Formula	Symmetry	System	lab value	Functional	Result
Ni-Cu compound NiCu3	#187	-	-	EAM (force field)	volume 11.8 Å³ per atom
lacunar spinel Mo4GaSe8	-	(001) in-plane biaxial strain of +1.6%, no out-of-plane cell relaxation	-	PET-OMat-S (machine-learned potential)	energy relative to the unstrained cell 5.208 meV/atom; mean in-plane stress, positive in tension 2.412 GPa
sodium lanthanum zirconium oxide (NaLaZr2O6)	#51	biaxial ε∥ = +3.6%, (010) plane	-	DFT (r2SCAN)	volume 14.2 Å³ per atom
WTi3Se2Te6	#156	keeping the WMo3Se2Te6 lattice	-	DFT (PBE)	density of states within about 0.4 eV of the Fermi level 0.680 states/eV per atom
PbTe	Cmcm	-	PbTe (Fm-3m): volume 33.61 Å³/atom (298 K, diffraction)	MACE-MPA-0 (machine-learned potential)	volume 35.8 Å³ per atom
CdSe	Fm-3m	-	CdSe (P63mc): volume 28.05 Å³/atom (diffraction)	PBE+D3(BJ)	volume 22.7 Å³ per atom
Hg3Cd3SeTe5	P3m1	-	-	DFT (PBEsol)	energy of formation -0.27 eV per atom
GeAsSe	-	sheet, -1% uniaxial strain in its plane, at right angles to a shortest lattice vector	-	HSE06@PBE	calculated smallest direct gap 2.573 eV